Computed values

1. zincblende BP (space group F-43m, cubic): DFT-PBE calculated minimum direct band gap 3.394 eV; vs observed: BP (F-43m): smallest direct gap 4.25 eV (film, photo- and electroreflectance)